Calculated properties

According to HSE06 hybrid DFT, Nb2O5 (C2) has a calculated band gap E_g of 2.61 eV. In the lab, Nb2O5 (amorphous) shows a band gap of 3.4 eV.
At the r2SCAN meta-GGA level, CsSb2F7 (Fmm2) shows an average volume per atom of 19.9 A^3/atom. In the lab, CsSb2F7 (C2/c) shows a volume of 18.57 Å³/atom (diffraction).
At the r2SCAN meta-GGA level, CdAs2O6 (P-31m) shows a static k value of 10.5.
At the r2SCAN meta-GGA level, Tb2FeN3 (Immm) shows an average volume per atom of 12.8 A^3/atom.
At the r2SCAN meta-GGA level, RbNaTa2O6 (Amm2) (no spin) shows an E_f of -2.85 eV/atom.
According to r2SCAN meta-GGA, Sr2ClF3 (P-3m1) has a clamped-ion dielectric permittivity ε(∞) of 2.55, a lowest zone-center optical phonon frequency of 98 cm^-1, a highest phonon frequency at Γ with the non-analytical term correction of 404 cm^-1 and an average polar-mode frequency ⟨ω⟩ of 148 cm^-1.
According to r2SCAN meta-GGA, ThMn2Al20 (Fd-3m) has an E_f of -0.15 eV/atom.
According to Boltzmann equation in r2SCAN, K2UO4 (Pbam) (temperature: 300) has an average lattice thermal conductivity at 300 K from the Boltzmann transport equation with r2SCAN of 4.59 W m-1 K-1.